crystal  space group  system  theory  result  experiment
H₃KSi  R3m  -  r2SCAN meta-GGA  crystal density 1.26 g/cm³; formation energy ΔEcp relative to the most competing phases 70 meV/atom; E_coh 2.66 eV/atom  -
BaAgAuSb2  P4/nmm  -  r2SCAN meta-GGA  ΔEf -0.6 eV/atom  -
MgRh  P6̄m2  -  r2SCAN meta-GGA  calculated Eg 0.0 eV  -
LiNa₂Sb  P6₃/mmc  -  r2SCAN with spin-orbit coupling  VBM spin splitting (r2SCAN) 0.000 meV; αR (VBM, r2SCAN) 0.00 eV Å; r2SCAN spin splitting at the conduction band minimum 0.000 meV; Rashba coupling strength αR at the bottom of the conduction band in r2SCAN 0.00 eV Å; valley splitting Δv of the valence band edge at the r²SCAN level 0.000 meV  -
LiGaO2  I-42d  -  r2SCAN meta-GGA  ΔEf -2.2 eV/atom  -
CoCu₄Li₃O₈  C2/m  -  r2SCAN meta-GGA  ΔEf -1.2 eV/atom  -
Cu₂KSe₂  I4/mmm  -  r2SCAN meta-GGA  Drude plasma frequency calculated with r2SCAN 2.65 eV; 300 K resistivity of 8-nm-wide square nanowires calculated with the r²SCAN functional 49.7 μΩ cm; Ziman resistivity ρe-ph at T = 77 K (r²SCAN) 9.45 μΩ cm; temperature coefficient of the phonon-limited resistivity at room temperature in r2SCAN 0.35 % per K; Drude relaxation time at room temperature 14.6 fs; maximum-to-minimum directional resistivity ratio from the r²SCAN functional 7.44  -
SSn  C2/m  -  HSE06+D3  cell volume per atom 23 Å3/atom  SSn (Pnma): volume 24.31 Å³/atom (diffraction)
AlCsO₂  Fd3̄m  -  r2SCAN meta-GGA  ε(0) 11  -
La₂S₄Sn  Cc  -  HSE06 with spin-orbit coupling  ΔEg (smallest vertical gap minus band gap, HSE06 with SOC) 0.05 eV; HSE06 band gap reduction due to spin-orbit coupling 0.05 eV  -
KSbO2  C2/c  gap: HSE06, wavelength: 589, thickness: 500  r2SCAN with independent particles and HSE06's gap  independent-particle electronic dielectric constant 3.81  -
AgLi₃Si₄Th₂  C222  -  r2SCAN meta-GGA  net magnetization 0.0 Bohr magnetons per atom  -
AsBiGa₄Te₄  P3m1  -  r2SCAN+D4  crystal density 5.76 g/cm³; formation energy ΔEcp relative to the most competing phases 70 meV/atom  -
A15 SbTa₃  -  compare: elements  DFT-LDA  LDA equilibrium volume 17.58 Å3/atom; E_f (LDA) -0.150 eV/atom  volume 18.24 Å³/atom (diffraction)
Sc2Cr3O12  Ia-3d  -  r2SCAN meta-GGA  crystal density 2.88 g/cm³; formation energy ΔEcp relative to the most competing phases 39 meV/atom; E_coh 5.47 eV/atom  -
LiOTl  R3̄m  -  rev-vdW-DF2  ΔEf -1.3 eV/atom  -
CoNb₄Zn  P4/mcc  -  linear response in r2SCAN  λep (r2SCAN) 0.73  -
In₃K₂  I4/mmm  -  r2SCAN+rVV10  crystal density 4.01 g/cm³; formation energy ΔEcp relative to the most competing phases -1 meV/atom; E_coh 2.20 eV/atom  -
O₄PoTh  P4/mmm  -  HSE06 hybrid DFT  calculated minimum direct energy gap 3.25 eV  -
Cu₅Zr  F4̄3m  -  DFT (PBEsol)  ω_log 15.7 meV; intrinsic London penetration depth 59 nm; intrinsic coherence length ξ0 362 nm; superconducting gap variation over the Fermi surface 52 %; electron–phonon coupling constant times mean square phonon energy 155 meV²  -
BaH₆IrRb  F4̄3m  -  HSE06 hybrid DFT  calculated Eg 4.3 eV  -
CCoLa  P4₂/mmc  -  r2SCAN+rVV10  net magnetization 0.0 Bohr magnetons per atom  -
RhIrO4  Pmn21  -  r2SCAN meta-GGA  crystal density 9.47 g/cm³; formation energy ΔEcp relative to the most competing phases 13 meV/atom; E_coh 4.95 eV/atom; density of states at the Fermi level 0.51 per eV per atom  -
O₄Tl₂U  P3̄m1  -  r2SCAN+rVV10  cell volume per atom 18 Å3/atom  -